First-principles data

As measured, undoped HfO2 (phase not stated) has a band gap of 5.6 eV. HSE03 predicts that zirconium on the hafnium site in HfO2 in #29 (Zr doping level: 12.5%) has a theoretical widest gap in the density of states around EF of 5.546 eV and a theoretical highest occupied to lowest unoccupied eigenvalue gap of 5.546 eV.

Experimentally, GaAlO3 (alloy, R-3c) has a band gap of 6.45 eV (film, XPS energy-loss onset). HSE06@PBE predicts that GaAlO3 in #161 has a theoretical widest gap in the density of states around EF of 5.685 eV and a theoretical highest occupied to lowest unoccupied eigenvalue gap of 5.685 eV.

LAK predicts that a neutral N vacancy (next to 3 Ga and 1 Sc) in ScGaAl2N4 in P3m1 (32-atom cell) has a theoretical widest gap in the density of states around EF of 1.315 eV and a theoretical highest occupied to lowest unoccupied eigenvalue gap of 0.000 eV.

PBEsol+D3 predicts that neutral antisite gallium on the phosphorus sublattice (site 3 of 4) in InGa3Al2P6 in #146 (24 atoms per supercell) (remark: doubtful) has a theoretical widest gap in the density of states around EF of 0.700 eV.

HSE03 gives CdZn2S3 in #146 a theoretical widest gap in the density of states around EF of 2.515 eV and a theoretical highest occupied to lowest unoccupied eigenvalue gap of 2.515 eV.

HSE06@PBE predicts that GaAl6PAs6 in P1 has a theoretical widest gap in the density of states around EF of 2.079 eV and a theoretical highest occupied to lowest unoccupied eigenvalue gap of 2.079 eV.

As measured, undoped ScAgO2 (R-3m) has an optical gap of 3.8 eV (powder, diffuse reflectance). revPBE predicts that magnesium on the silver site in ScAgO2 in #194 (Mg doping level: 25%) has a theoretical widest gap in the density of states around EF of 0.448 eV and a theoretical highest occupied to lowest unoccupied eigenvalue gap of 0.000 eV.

PBE+D3(BJ) gives BiSbSeTe2 in #1 a theoretical widest gap in the density of states around EF of 0.219 eV and a theoretical highest occupied to lowest unoccupied eigenvalue gap of 0.219 eV.

HSE06 predicts that ScZnInO4 in #160 has a theoretical widest gap in the density of states around EF of 3.649 eV and a theoretical highest occupied to lowest unoccupied eigenvalue gap of 3.649 eV.

HSE06@PBE predicts that a neutral vacant hafnium site in HfCl4 in #2 (30 atoms per supercell) (remark: doubtful) has a theoretical widest gap in the density of states around EF of 2.496 eV.

As measured, Mg0.5Zn0.5O (alloy, P63mc) has a band gap of 4.5 eV (film). r2SCAN+D3(BJ) predicts that a neutral vacant oxygen site (site 1 of 6) in ordered Mg0.5Zn0.5O in #156 (48 atoms per supercell) has a theoretical widest gap in the density of states around EF of 1.220 eV and a theoretical highest occupied to lowest unoccupied eigenvalue gap of 0.602 eV.

In the lab, WSSe (P3m1) shows an optical gap of 1.84 eV (film, 1 layer, photoluminescence band centre). B3LYP predicts that a neutral W-on-S antisite in WSSe in P-6m2 (24-atom cell) (remark: doubtful) has a theoretical widest gap in the density of states around EF of 1.044 eV.

Experiment gives MgGeN2 (Pna21) a band gap of 4.28 eV (film, optical transmittance). mBJ gives MgGeN2 in P3m1 (under +1.6% of biaxial strain in the (0001) plane (on the ordered crystal's own axes)) a theoretical widest gap in the density of states around EF of 1.171 eV and a theoretical highest occupied to lowest unoccupied eigenvalue gap of 1.171 eV.

Measurements on ZnSe0.5Te0.5 (alloy, F-43m) find a band gap of 2.12 eV. PBE0@PBE gives ordered ZnSe0.5Te0.5 in #156 a theoretical widest gap in the density of states around EF of 2.248 eV and a theoretical highest occupied to lowest unoccupied eigenvalue gap of 2.248 eV.

In the lab, undoped Sn3N4 (Fd-3m) shows a band gap of 1.6 eV (powder, soft X-ray absorption and emission spectroscopy). BLYP predicts that C substituting for N (site 2 of 4) in Sn3N4 in P31c (1 in 16) has a theoretical widest gap in the density of states around EF of 0.210 eV.

HSE06@PBE gives selenium on the iodine site in Ba2OI2 in #72 (Se doping level: 12.5%) a theoretical widest gap in the density of states around EF of 2.210 eV, a theoretical highest occupied to lowest unoccupied eigenvalue gap of 1.640 eV, a total spin magnetic moment of the cell of 1 Bohr magnetons and a highest spin magnetic moment among all atomic sites of 0.290 Bohr magnetons.